First-principles data

ordered In₀.₅Ga₀.₅N [R3̄m, No. 166], (101̄0)-plane biaxial strain: +0.8%
functional: r2SCAN meta-GGA
theoretical band gap Eg: 1.00 eV
observed: In0.5Ga0.5N (alloy, wurtzite, P63mc): band gap = 1.75 eV (film, 295 K, optical absorption)

ZnGeTeO6 [P312]
functional: AK13
theoretical band gap Eg: 3.00 eV

orthorhombic tritantalum pentanitride
functional: HSE06 hybrid DFT
theoretical band gap Eg: 2.23 eV

MgZr2Au [P4mm]
functional: HSE06 hybrid DFT
theoretical band gap Eg: 0.00 eV

NiPtHf₂Ge₂ [R3m, No. 160]
functional: HSE06 hybrid DFT
theoretical band gap Eg: 1.03 eV

ordered Sc₀.₅Al₀.₅N [P3m1, No. 156], at 10 GPa
functional: evGW0@r2SCAN
theoretical band gap Eg: 3.35 eV

SnAg₂BeSe₄ [I4̄, No. 82]
functional: CAM-B3LYP
theoretical band gap Eg: 4.03 eV

MgCdZnTe3 [R3m]
functional: HSE06 hybrid DFT
theoretical band gap Eg: 1.93 eV

trisodium arsenide (Na₃As) [P6₃/mmc, No. 194], constrained to the Na₃Sb lattice
functional: LDA (VWN)
theoretical band gap Eg: 0.00 eV

BiTaNa₂O₆ [R3, No. 146], (0001)-plane biaxial strain: -0.8%
functional: HSE06 hybrid DFT
theoretical band gap Eg: 2.83 eV

Mg3BN3 [P63/mmc], +1% biaxial strain in the (11-20) plane
functional: RS-DDH
theoretical band gap Eg: 3.24 eV

chalcopyrite zinc germanium diphosphide
functional: evGW0@r2SCAN
theoretical band gap Eg: 1.98 eV
observed: band gap = 2.2 eV (chalcopyrite, 0 K, direct)

LaCr2Si2C [P4/mmm], +1% uniaxial strain along [001]
functional: DFT (PBEsol)
theoretical band gap Eg: 0.00 eV

ordered Mg₀.₅Zn₀.₅O [P6₃mc, No. 186], at 9 GPa
functional: r2SCAN meta-GGA
theoretical band gap Eg: 2.38 eV
observed: Mg0.5Zn0.5O (alloy): band gap = 4.5 eV (film, metastable solid solution)

3R-tantalum(IV) selenide
functional: BEEF-vdW
theoretical band gap Eg: 0.00 eV
observed: band gap = 0 eV (a metal, no gap)

PSeCl [P3m1]
functional: MS0
theoretical band gap Eg: 1.21 eV

MoHfS₃Te [P3m1, No. 156], +1.6% (0001) biaxial strain, out-of-plane dimension fixed
functional: HSEsol
theoretical band gap Eg: 0.00 eV

NbV3Fe4Sb4 [P-43m]
functional: GW (G₀W₀@PBEsol)
theoretical band gap Eg: 0.36 eV

MnCuGdGe₂ [I4̄m2, No. 119], (100)-plane biaxial strain: -3.6%
functional: HSE06 hybrid DFT
theoretical band gap Eg: 0.00 eV

Cu₅Ag [P4/mmm, No. 123]
functional: HSE06 hybrid DFT
theoretical band gap Eg: 0.00 eV

FrBrCl [C2/m], at 3 GPa
functional: HSE06 hybrid DFT
theoretical band gap Eg: 3.19 eV

ordered Be₂Zr₀.₅Ti₀.₅ [Immm, No. 71]
functional: r2SCAN meta-GGA
theoretical band gap Eg: 0.00 eV

CuGeF₆ [P1̄, No. 2], -1.5% (001) biaxial strain, out-of-plane dimension fixed
functional: sX-LDA
theoretical band gap Eg: 7.66 eV

BiIn₂LaTe₂S₂ [P2/m, No. 10]
functional: DFT-LDA
remark: doubtful: the gap is so narrow that the bands may be crossed or inverted
theoretical band gap Eg: 0.11 eV